Computed values

RPBE predicts that WSnO4 (space group Cmmm) has a calculated band gap of 0.0 eV. When WSnO4 (β (cubic), P213) is measured, the band gap is 2.7 eV (direct, approximate).
PBE predicts that FeSi-type RuSi (space group P213) has a calculated band gap of 0.2 eV. Experimentally, RuSi (P213) has a band gap of 0.31 eV (activated resistivity).
HSE06@PBE predicts that the (100) surface of Al5P2As3 (space group Imm2) (7.9 Å film) has a calculated band gap of 1.9 eV.
r²SCAN predicts that Cd4TeSSe2 (space group Cm) has a calculated band gap of 0.8 eV.
optB86b-vdW gives a sheet of SnGeSe4 (space group C2/m) (1 layer) a calculated band gap of 0.2 eV.
PBE+D3 predicts that a slab model of the (11-20) surface of ordered Mg0.5Zn0.5Se (about 8 Å thick ({110} on the underlying cubic axes), with O for the outermost Se) has a calculated band gap of 1.7 eV.
HSE06 predicts that HfSnS4 (space group P2/m) has a calculated band gap of 0.9 eV.
PBE gives TiNb (110) (space group I4_1/amd) (6.8 Å film) a calculated band gap of 0.0 eV.